crystal, symmetry, functional, result, experiment
Ti3US8, "C2/m, #12", r2SCAN+rVV10, net magnetization 0.090 T; spin polarization at the Fermi level 95 %, -
NpIn2Cl8, "C2/m, #12", r2SCAN+rVV10, net magnetization 0.11 T, -
V13Ti3, "Amm2, #38", r²SCAN, net magnetization 0.14 T; spin polarization at the Fermi level 3 %, -
Fe4U3Ge4, "Immm, #71", r²SCAN, net magnetization 0.14 T; spin polarization at the Fermi level -57 %, -
PtLa2NaO6, "P21/c, #14", r²SCAN, net magnetization 0.087 T; spin polarization at the Fermi level -95 %, -
Np2CeK3S6, "C2/m, #12", r2SCAN+rVV10, net magnetization 0.32 T, -
Ba2MgReO6, Fm-3m, r²SCAN, net magnetization 0.088 T; spin polarization at the Fermi level 100 %, "saturation moment per atom = 0.0307 μB (2 K, magnetometry at 7 T along the easy [110] axis)"
FeMn4Ge3, "P-31m, #162", r²SCAN, net magnetization 1.58 T; spin polarization at the Fermi level -15 %, "Mn0.8Fe0.2Ge0.6 (alloy, P63/mcm): saturation moment per atom = 1.312 μB (Sucksmith balance)"
Mn5Co3, Cmmm, r²SCAN, net magnetization 1.67 T; spin polarization at the Fermi level 87 %, -
WCr2BiO8, "Cmmm, #65", r2SCAN+U, net magnetization 0.022 T; spin polarization at the Fermi level -1 %, -
Al2PtRhCo2Mn2, "P-4m2, #115", r²SCAN, net magnetization 1.05 T; spin polarization at the Fermi level 42 %, -
ZnHgCuF6, "C2/c, #15", r2SCAN+U, net magnetization 0.097 T, -
Co2CdKBr8, "P1, #1", r2SCAN+U+rVV10, net magnetization 0.20 T; spin polarization at the Fermi level 48 %, -
C18H20CuN2O10S2, "P-1, #2", r2SCAN+rVV10, net magnetization 0.023 T, -
Ga2La4P, "C2/m, #12", r²SCAN, net magnetization 0.080 T; spin polarization at the Fermi level 28 %, -
CoCu6F12, "P-1, #2", r2SCAN+U, net magnetization 0.053 T; spin polarization at the Fermi level -100 %, -
CrPO4·H2O, C2/c, r2SCAN+U, net magnetization 0.42 T, -
GdRb2P2S7, "C2, #5", r2SCAN+rVV10, net magnetization 0.25 T, -
U3Ir3Sb4, I-43d, r²SCAN, net magnetization 0.12 T; spin polarization at the Fermi level 11 %, -
CrCu13Ge3S16, "P-43n, #218", r²SCAN, net magnetization 0.013 T; spin polarization at the Fermi level -7 %, -
Na2Zn3ScF12, R-3m, r²SCAN, net magnetization 0.025 T; spin polarization at the Fermi level -24 %, -
V3O5F, P-1, r2SCAN+U, net magnetization 0.50 T, -
Sn7Ni2Ce3, "Cmmm, #65", r²SCAN, net magnetization 0.032 T; spin polarization at the Fermi level 14 %, -
Eu2RbI5, "P21/c, #14", r2SCAN+rVV10, net magnetization 0.52 T, -